PET-OMat-S (machine-learned potential) predicts that orthorhombic Ta<sub>10</sub>Ge<sub>3</sub>Si<sub>3</sub> in #42 (+1% uniaxial deformation along [001]) has a cell volume per atom of 16.5 Å3/atom.

r²SCAN predicts that cubic PbSn in #221 has a cell volume per atom of 29.3 Å3/atom.

LDA predicts that trigonal Ga<sub>3</sub>PAsSb in #156 has a cell volume per atom of 23.4 Å3/atom.

PET-OMAD-S (machine-learned potential) predicts that Nb2Ge3C5 in R3m has a cell volume per atom of 12.8 Å3/atom.

rev-vdW-DF2 predicts that trigonal ZrSSe in #156 has a cell volume per atom of 24.0 Å3/atom.

PET-OMAD-S (machine-learned potential) gives trigonal BAl<sub>2</sub>N<sub>3</sub> in #156 (6 GPa) a cell volume per atom of 8.8 Å3/atom.

PBE+U predicts that Sr3CoSi2O8 in C2/c has a cell volume per atom of 13.3 Å3/atom.

r2SCAN+D3(BJ) gives triclinic Al<sub>2</sub>Ge<sub>4</sub>O<sub>11</sub> in #2 (+1% uniaxial deformation along [010]) a cell volume per atom of 13.5 Å3/atom.

optB86b-vdW predicts that hexagonal HfZrRe<sub>2</sub>Si<sub>2</sub> in #189 has a cell volume per atom of 15.9 Å3/atom.

PET-OMat-S (machine-learned potential) predicts that trigonal Cd<sub>8</sub>Se<sub>5</sub>Te<sub>3</sub> in #156 ((0001) biaxial strain, ε = -1%) has a cell volume per atom of 31.9 Å3/atom.

PBE gives Bi2O2Se in I4/mmm (at 3 GPa) a cell volume per atom of 18.4 Å3/atom. In experiments on Bi2O2Se (I4/mmm) at ambient pressure, the volume is 18.49 Å³/atom (diffraction).

PBE gives hexagonal VN in #186 a cell volume per atom of 10.7 Å3/atom. In the lab, VN (Fm-3m) shows a volume of 8.79 Å³/atom (diffraction).

MACE-MPA-0 (machine-learned potential) predicts that hexagonal Mn<sub>2</sub>AlAs<sub>3</sub> in #187 (3 GPa) has a cell volume per atom of 16.1 Å3/atom.

GFN1-xTB (tight binding) predicts that monoclinic In<sub>4</sub>Ga<sub>3</sub>AlN<sub>8</sub> in #6 ((001) biaxial strain, ε = -2%) has a cell volume per atom of 14.5 Å3/atom.

MACE-MPA-0 (machine-learned potential) predicts that orthorhombic PdPtS<sub>2</sub> in #47 (Pmmm-ordered, unlike-pair fraction 33%) has a cell volume per atom of 19.2 Å3/atom.

SCAN predicts that B2 CsBr has a cell volume per atom of 39.8 Å3/atom.

PBEsol predicts that AuAg2PdIn in R3m has a cell volume per atom of 17.3 Å3/atom.

PBE predicts that monoclinic In<sub>3</sub>Cu<sub>5</sub>O<sub>4</sub> in #6 (8 GPa) has a cell volume per atom of 14.3 Å3/atom.

rev-vdW-DF2 predicts that monoclinic RuO<sub>4</sub> in #15 (6 GPa) has a cell volume per atom of 12.3 Å3/atom.

PET-OMAD-S+D3(BJ) (machine-learned potential) gives HfPtSi in F-43m (+1% uniaxial strain along [001]) a cell volume per atom of 17.9 Å3/atom. In the lab, unstrained HfPtSi (Pnma) shows a volume of 15.91 Å³/atom (diffraction).

SevenNet-l3i5 (machine-learned potential) gives orthorhombic Mg<sub>2</sub>CuO<sub>3</sub> in #71 a cell volume per atom of 9.7 Å3/atom.

LDA gives monoclinic HgPBr in #8 ((001) biaxial strain, ε = -1.5%) a cell volume per atom of 25.0 Å3/atom.

PBEsol gives bcc La a cell volume per atom of 34.9 Å3/atom. When La (Fm-3m) is measured, the volume is 37.03 Å³/atom (diffraction).

PBE predicts that Ru2Co3Zn5 in P-6m2 has a cell volume per atom of 13.2 Å3/atom.